{"formula": "As4 Cr1 Mo1", "sg": "P-3m1, no. 164", "case": "2/2 superlattice", "xc": "TASK", "computed band gap Eg [eV]": 0.00}
{"formula": "Lu1 S4 Ta1", "sg": "P2/m, no. 10", "xc": "HSE06+D3", "computed band gap Eg [eV]": 0.88}
{"formula": "Ag3 Al1", "sg": "Pmmn, no. 59", "xc": "r2SCAN", "computed band gap Eg [eV]": 0.00}
{"formula": "CdZn2BiSb", "sg": "P3m1", "case": "3 + 3 superlattice", "xc": "HSE06", "computed band gap Eg [eV]": 0.00}
{"formula": "Mo1 Ru1 Si1", "sg": "P-6m2, no. 187", "xc": "HSE06", "computed band gap Eg [eV]": 0.00}
{"formula": "Au1 Cu1 Ni4", "sg": "P-3m1, no. 164", "case": "1/1 superlattice", "xc": "PBEsol", "computed band gap Eg [eV]": 0.00}
{"formula": "Co4 Ni6 Pd1 Pt1", "sg": "P3m1, no. 156", "case": "1/1 superlattice", "xc": "OFR2", "computed band gap Eg [eV]": 0.00}
{"formula": "CeZrS4", "sg": "P4/mmm", "case": "1 + 1 superlattice", "xc": "LAK", "remark": "doubtful: the gap is so narrow that the bands may be crossed or inverted", "computed band gap Eg [eV]": 0.12}
{"formula": "Fe1 Ge2 La2 Ru1", "sg": "P-4m2, no. 115", "case": "1/1 superlattice", "xc": "r2SCAN", "computed band gap Eg [eV]": 0.00}
{"formula": "Br2 Cl2 Zr1", "sg": "P2/c, no. 13", "xc": "SCAN0", "computed band gap Eg [eV]": 5.18}
{"formula": "Ag1 Cd1 In1 S3", "sg": "Cm, no. 8", "xc": "TASK", "computed band gap Eg [eV]": 1.37}
{"formula": "Fe3 Ni1 Pd2 Pt2", "sg": "P4/nmm, no. 129", "case": "2/2 superlattice", "xc": "HSE12", "computed band gap Eg [eV]": 0.00}
{"formula": "Fe1 Li2 Nb2 Pb2 Ru1", "sg": "P-4m2, no. 115", "case": "1/1 superlattice", "xc": "HSE06", "computed band gap Eg [eV]": 1.17}
{"formula": "Ca2 Ge1 N4 Si1", "sg": "I-4, no. 82", "xc": "PBEsol", "computed band gap Eg [eV]": 3.66}
{"formula": "Mo4Fe", "sg": "I4/m", "xc": "rMS-RPBEl", "computed band gap Eg [eV]": 0.00}
{"formula": "BSiGeAs", "sg": "I212121", "case": "1 + 1 superlattice", "xc": "LDA", "remark": "doubtful: the gap is so narrow that the bands may be crossed or inverted", "computed band gap Eg [eV]": 0.02}
{"formula": "Ca2 S3 Se3 Sn4", "sg": "P2/m, no. 10", "case": "1/1 superlattice", "xc": "DD-r²SCANH", "computed band gap Eg [eV]": 0.89}
{"formula": "rutile GeO2", "xc": "PBEsol", "remark": "doubtful: two programs disagree under PBEsol", "computed band gap Eg [eV]": 1.56, "expt.": "band gap = 4.68 eV (rutile, 10 K, optical absorption)"}
{"formula": "Cs1 Cu3 K1 P2 Rb1", "sg": "R3m, no. 160", "case": "1/1 superlattice", "xc": "TPSS", "computed band gap Eg [eV]": 1.40}
{"formula": "Co1 Mn1 N2", "sg": "P-4m2, no. 115", "case": "4/4 superlattice", "xc": "vdW-DF3-opt2", "computed band gap Eg [eV]": 0.00}
{"formula": "Hf1 Nb1 S2 Te2", "sg": "P3m1, no. 156", "xc": "LDA", "computed band gap Eg [eV]": 0.00}
{"formula": "Al1 Ga1 Mg1 Se4", "sg": "P2, no. 3", "case": "2/2 superlattice", "xc": "HSE06", "computed band gap Eg [eV]": 2.60}
{"formula": "Hf1 S2 Se6 Ti1 Zr2", "sg": "Pm, no. 6", "case": "1/1 superlattice", "xc": "LDA", "computed band gap Eg [eV]": 0.00}
{"formula": "Fe1 Ga2 Ir4 Zn1", "sg": "P4/mmm, no. 123", "xc": "r2SCAN", "computed band gap Eg [eV]": 0.00}